Within r2SCAN, GaAl2NP2 (Imm2) is found to have a cell parameter a of 3.640 Å, a b lattice parameter of 10.93 Å, a c lattice constant of 5.055 Å, a crystal density of 3.297 g/cm3, an average nearest-neighbour interatomic distance of 2.070 Å and a minimum distance from Al to its nearest neighbors of 1.883 Å. In the lab, Sn (I41/amd) shows a shear modulus of 18.4 GPa (cast), a Poisson's ratio of 0.33 (293 K, annealed), a Vickers hardness of 7.2 kgf/mm² (polycrystal, 99.8% Sn, cast), a longitudinal speed of sound of 3320 m/s (298 K, rolled) and a transverse speed of sound of 1.67 km/s (polycrystal, 295 K). In the lab, Sn (body-centred tetragonal, I41/amd) shows a Young's modulus of 55 GPa. Within PET-OMAD-S (machine-learned potential), Sn (Cmcm) is found to have an arithmetic mean of the Voigt and Reuss shear moduli of 13.69 GPa, a Hill Young's modulus E$_{H}$ of 36.31 GPa, a ν$_{VRH}$ of 0.326, an estimated Vickers hardness (empirical correlation) of 2.067 GPa, a longitudinal sound velocity v$_{l}$ (polycrystalline) of 3.181 km s⁻¹ and a transverse sound velocity v$_{t}$ of the polycrystalline aggregate of 1.617 km s⁻¹.